Computed values

1. Mg2NiAg (P4/mmm): rSCAN volume 16 Å3/atom
2. MgCd2Zn2Se5 (I-4m2): vdW-DF3-opt2 volume 26 Å3/atom
3. SrMn2P2 (P-3m1): PET-OMat-S (machine-learned potential) volume 18 Å3/atom
4. Rb2HfBr4I2 (C2/m), uniaxially strained by -1.2% along [010]: r²SCAN volume 38 Å3/atom
5. Ge3SnO6 (R-3): r²SCAN (remark: doubtful) volume 12 Å3/atom
6. Sc2GaAl3P6 (P31m): LDA volume 22 Å3/atom
7. La2IrRh (Fm-3m): r2SCAN+D3(BJ)-ATM volume 23 Å3/atom
8. InGa2AlAs4 (Amm2): r²SCAN volume 24 Å3/atom
9. α-titanium, +0.5% biaxial strain parallel to (10-10): PBEsol volume 17 Å3/atom; vs measured: unstrained Ti (P63/mmc): volume 17.66 Å³/atom (diffraction)
10. Ag2ZnSe4 (I41/a): HSE06 volume 22 Å3/atom
11. MgCd3S3Se (P3m1): AM05 volume 25 Å3/atom
12. LaYZnAl (Imm2): HISS+SOC volume 25 Å3/atom
13. Sc3AlN4 (R-3m): PET-MAD-S 1.6 (machine-learned potential) volume 11 Å3/atom
14. AgSn4 (Ccce): PBEsol volume 25 Å3/atom
15. Hg2Zn3S2Te3 (R3m), -0.5% biaxial strain parallel to (10-10): PET-OMat-S (machine-learned potential) volume 28 Å3/atom
16. iron orthotantalate (F222): PBEsol volume 12 Å3/atom
17. Li3Nb3Fe2OsSn3 (Imm2): mBEEF volume 14 Å3/atom
18. AlBAs2 (R3m), under an applied pressure of 5 GPa: r2SCAN+D3(BJ) volume 17 Å3/atom
19. VTa2N3 (R32): HSE12 volume 10 Å3/atom
20. GaAl2PAs2 (P3m1): PBEsol+D3(BJ) volume 22 Å3/atom
21. W2P3 (P-6m2): PET-MAD-S 1.6 (machine-learned potential) volume 16 Å3/atom
22. Ca3Sn2O7 (Cmmm): rigid-ion Morse (force field) volume 13 Å3/atom
23. lithium triniobate (Cm): PET-OMAD-S (machine-learned potential) volume 13 Å3/atom; vs measured: LiNb3O8 (P21/c): volume 11.39 Å³/atom (diffraction)
24. NaIrSe2 (R3m): r²SCAN volume 21 Å3/atom
25. Zr8Fe3Ni (P422): PET-OMat-S (machine-learned potential) volume 19 Å3/atom
26. Zn3Se2Te (Imm2): PET-MAD-S 1.6 (machine-learned potential) volume 25 Å3/atom
27. Y2GaSb4 (P-4m2): PET-OMAD-S (machine-learned potential) volume 26 Å3/atom
28. Ti2RuSi2 (Immm), +0.8% biaxial strain parallel to (001): PET-OMat-S (machine-learned potential) volume 15 Å3/atom
29. caesium hydride (P63/mmc): LDA volume 28 Å3/atom; vs measured: CsH (Fm-3m): volume 32.40 Å³/atom (diffraction)
30. Li3Ti3Ir3SnSi2 (Imm2): r2SCAN+D3(BJ)-ATM+SOC volume 14 Å3/atom
31. YNi2Zn (R-3m): SevenNet-l3i5 (machine-learned potential) volume 17 Å3/atom
32. Ga6P2AsSb3 (P3m1), uniaxially strained by +1.2% along [0001]: PBEsol volume 25 Å3/atom